When Pt1 S1 Se1 (P3m1) (-2% uniaxial strain along [1-100]) is calculated with PBE+D3(BJ), the volume per atom is 18.3 A^3/atom. When O2 S1 Sn1 Ti1 (P4/mmm) is calculated with DFT (LDA), the volume per atom is 14.4 A^3/atom. We ran vdW-DF-cx on lithium chloride (LiCl) (P6$_3$mc) and found that its volume per atom is 21.4 A^3/atom. When LiCl (Fm-3m) is measured, the volume is 17.00 Å³/atom (diffraction). We ran DFT-PBEsol on CaC2-type barium peroxide (-1.6% biaxial strain in the (100) plane) and found that its volume per atom is 15.7 A^3/atom. Experiment gives unstrained BaO2 (I4/mmm) a volume of 16.33 Å³/atom (diffraction). We ran optB88-vdW on YAlO3 (R-3c) and found that its volume per atom is 10.2 A^3/atom. Experimentally, YAlO3 (P63/mmc) has a volume of 12.34 Å³/atom (diffraction). When manganese mononitride (MnN) (P6$_3$mc) (+2% biaxial strain in the (0001) plane) is calculated with CHGNet 0.3.0 (machine-learned potential), the volume per atom is 9.9 A^3/atom. We ran DFT-PBEsol on Ag4 Cl3 F1 (P4/mmm) (+0.5% biaxial strain in the (110) plane) and found that its volume per atom is 18.9 A^3/atom. We ran PET-OMat-S (machine-learned potential) on sodium orthoantimonate (Na$_3$SbO$_4$) (P-43n) (-1% biaxial strain in the (111) plane) and found that its volume per atom is 15.6 A^3/atom. Measurements on unstrained Na3SbO4 (P2/c) find a volume of 12.21 Å³/atom (diffraction). When Ba2 La1 Nb1 O6 (C2/m) (-1% biaxial strain in the (001) plane) is calculated with PET-OMAD-S (machine-learned potential), the volume per atom is 15.9 A^3/atom. Measurements on unstrained Ba2 La1 Nb1 O6 (C2/m) find a volume of 16.10 Å³/atom (diffraction). We ran rev-vdW-DF2 on ordered W$_{0.25}$Mo$_{0.75}$Se$_2$ (Pmm2) and found that its volume per atom is 20.5 A^3/atom. When TaGeSi (P3212) is calculated with DFT-r2SCAN, the volume per atom is 15.2 A^3/atom. We ran Stillinger-Weber (force field) on S2 Se1 Zn3 (Cc) (-0.8% uniaxial strain along [100]) and found that its volume per atom is 21.0 A^3/atom. When O6 Pb1 Sr1 Ti1 Zr1 (F-43m) is calculated with DFT-PBE, the volume per atom is 13.4 A^3/atom. We ran DFT-PBE on ZrTa2 (I4/mmm) (-1.5% uniaxial strain along [001]) and found that its volume per atom is 19.7 A^3/atom. When zinc-blende ZnS (F-43m) is calculated with DFT-PBE, the volume per atom is 20.2 A^3/atom. When ZnS (F-43m) is measured, the volume is 19.84 Å³/atom (diffraction). When LiAgB2Si2 (P-3m1) (at 1.5 GPa) is calculated with DFT-PBE, the volume per atom is 13.3 A^3/atom. When ordered Hf$_{0.5}$Ti$_{0.5}$O$_2$ (P-4m2) is calculated with DFT-r2SCAN, the volume per atom is 10.5 A^3/atom. When Sr2ZrTiO6 (P4/mmm) (P4/mmm order with 33% unlike pairs) is calculated with DFT-PBEsol, the volume per atom is 13.0 A^3/atom. We ran DFT-PBE on Ni2GeSi (Pmn21) and found that its volume per atom is 13.0 A^3/atom. When Co2 Ni2 Si7 Sn1 (Fmm2) is calculated with PET-OMat-S (machine-learned potential), the volume per atom is 13.9 A^3/atom. When Fe1 Ni1 (Pm-3m) is calculated with SevenNet-0 (machine-learned potential), the volume per atom is 11.5 A^3/atom. In experiments on Fe1 Ni1 (P4/mmm), the volume is 11.49 Å³/atom (diffraction). When Co4HfZrSi4 (C2/m) is calculated with DFT-PBEsol, the volume per atom is 13.1 A^3/atom. When Co6 Si6 Zr1 (P6/mmm) is calculated with MACE-MPA-0 (machine-learned potential), the volume per atom is 12.1 A^3/atom. When Al2 As2 Bi1 Ga1 (P3m1) is calculated with PET-OMAD-S (machine-learned potential), the volume per atom is 25.6 A^3/atom.